Computed values

- CuSiPS [R3m], on the lattice of CuSiAsS: DFT (r2SCAN) mean distance to the nearest neighbour 2.193 Å, mean distance from the P site to its 4 nearest neighbours 2.347 Å
- ordered GeSe0.25Te0.75 [Cmmm]: r2SCAN50 (remark: doubtful: the k-mesh, or the interpolation on it, may be too coarse) calculated smallest direct gap 1.651 eV
- Hg3 S2 Te2 Zn1 [R3m], on the lattice of CdHg3S2Te2: PET-MAD-S 1.6 (machine-learned potential) lowest optical phonon at the zone centre (negative if imaginary) 13.27 cm⁻¹
- Au1 Cl6 Zr1 [P-1]: HSE06+D3(BJ) density of states within about 0.2 eV of the Fermi level 0.516 states/eV per atom
- Mg1 O3 Zn2 [Cmc21]: hybrid DFT (HSE06) calculated band gap 3.14 eV; vs lab value: Mg1 O3 Zn2 (alloy, P63mc): band gap = 3.99 eV (film, optical transmission)
- ZnCdN12 [P1]: DFT (r2SCAN) lattice constant a 5.576 Å, lattice constant b 6.233 Å, lattice constant c 7.342 Å, density 2.723 g/cm³, mean distance to the nearest neighbour 1.297 Å, shortest distance from Zn to its first shell of neighbours 1.956 Å
- AuPbTeF [P4/nmm], at 6 GPa: DFT (r2SCAN) lattice constant a 4.135 Å, lattice constant c 9.623 Å, density 11.12 g/cm³, mean distance to the nearest neighbour 2.696 Å, mean distance from the Au site to its 8 nearest neighbours 2.896 Å
- As1 B4 P1 Sb2 [Amm2], +0.75% biaxial strain in the (010) plane: DFT (r2SCAN) volume 15.5 Å³ per atom
- CdHgZnTe3 [P3m1]: DFT (r2SCAN) lattice constant a 4.528 Å, lattice constant c 11.16 Å, density 6.378 g/cm³, mean distance to the nearest neighbour 2.747 Å
- Al1 Cd1 Cu1 S3 [Cm]: hybrid DFT (HSE06) calculated band gap 1.96 eV
- Zr2MnB4 [Immm]: WC (remark: doubtful: it includes the strain energy of another functional's geometry) formation energy -0.48 eV per atom
- ZnTa2O6 [Imm2]: DFT (PBEsol) volume 12.0 Å³ per atom; vs lab value: ZnTa2O6 (Pbcn): volume = 11.32 Å³/atom (diffraction)
- Ga2Al3P3As2 [Imm2]: DFT (LDA) hole mass (harmonic mean over directions) 0.238 m_e
- rubidium hydrogen selenide [P21/m]: DFT (PBEsol) volume 28.1 Å³ per atom
- YSbO3 [R3m]: DFT (LDA) shear modulus (Hill average) 26.65 GPa, Young's modulus (Hill average) 71.75 GPa, highest zone-centre vibration of the computed cell 715.4 cm⁻¹, Poisson's ratio (Hill average) 0.346, longitudinal speed of sound in a polycrystal 4.701 km/s, transverse speed of sound in a polycrystal 2.281 km/s
- Ag1 Ga1 O8 Se2 [C2/m], -3% biaxial strain in the (001) plane, other dimensions held: MACE-MPA-0 (machine-learned potential) energy relative to the unstrained cell 13.09 meV/atom, mean in-plane stress, positive in tension -4.910 GPa